Computed values

formula & symmetry & case & measured & functional & result \\
\hline
titanium iridium germanide (TiIrGe) & P6̄m2, No. 187 & - & TiIrGe (Pnma): band gap 0 eV (a metal, no gap) & LAK & calculated E_gap 0.00 eV \\
HgZn₄S₂Te₃ & R3m, No. 160 & under biaxial strain of +0.5% in the (0001) plane & - & BEEF-vdW & calculated E_gap 0.00 eV \\
Fe₅Hg intermetallic & Cmmm, No. 65 & - & - & BEEF-vdW & density of states within about 0.2 eV of the Fermi energy 0.671 states/eV per atom; spin polarisation near the Fermi level -42.55 %; largest local magnetic moment (spin contribution) 2.561 μB \\
cesium uranate (Cs₂UO₄) & I4/mmm, No. 139 & under biaxial strain of +1.5% in the (001) plane & - & r2SCAN & elastic strain energy 4.215 meV atom⁻¹; mean in-plane normal stress in the tension-positive convention 2.099 GPa \\